DFT results

Crystal & Space group & experiment & Functional & Result \\
\hline
ThTeI$_2$ & C2/m & - & r²SCAN+D4 & density 6.72 g/cm³; energy above competing phases 1 meV/atom \\
Mn6Co6BP5 & Pm & - & DFT-r2SCAN & density 7.10 g/cm³; energy above competing phases 21 meV/atom; cohesive energy 4.51 eV/atom; states at Fermi level 0.33 per eV per atom \\
HoOCl (holmium oxychloride) & Pmmn & HoOCl (P4/nmm): volume 16.68 Å³/atom (diffraction) & r²SCAN+rVV10 & volume 21 Å³ per atom \\
Cs$_3$CuO$_3$ & P$\bar{1}$ & - & DFT-r2SCAN & density 5.31 g/cm³; energy above competing phases 10 meV/atom; cohesive energy 3.22 eV/atom \\
La$_2$Os$_2$S & P6$_3$/mmc & - & r²SCAN+rVV10 & volume 25 Å³ per atom \\
Zn2BeMoN4 & Pc & - & r²SCAN+rVV10 & net moment 0.0 μB per atom \\
CsHf2Se6 & Immm & - & r²SCAN+rVV10 & density 6.85 g/cm³; energy above competing phases 22 meV/atom; cohesive energy 4.70 eV/atom; states at Fermi level 0.07 per eV per atom \\
Ag$_2$SnTe$_2$ & P$\bar{3}$m1 & - & HSEsol & volume 27 Å³ per atom \\